Simulation summary

## YAl2 (Fd-3m)
PET-MAD-S 1.6 (machine-learned potential) results
remark: without LO-TO splitting
highest optical phonon frequency at Γ: 363 cm⁻¹

## ordered Si₀.₅Ge₀.₅ (R3̄m, #166), (0001) plane strained biaxially by -2%
Tersoff (force field) results
remark: without LO-TO splitting
highest optical phonon frequency at Γ: 532 cm⁻¹
experiment: Si0.5Ge0.5 (diamond-type random alloy, Fd-3m): highest zone-centre phonon = 490 cm⁻¹ (film, 300 K, Raman scattering)

## NaLaPb₂O₆ (I4̄2m, #121)
SevenNet-l3i5+D3(BJ) (machine-learned potential) results
remark: without LO-TO splitting
highest optical phonon frequency at Γ: 586 cm⁻¹

## SrHgPBr (Pmm2, #25), uniaxially strained by -2% along [001]
PET-OMAD-S+D3(BJ) (machine-learned potential) results
remark: without LO-TO splitting
highest optical phonon frequency at Γ: 340 cm⁻¹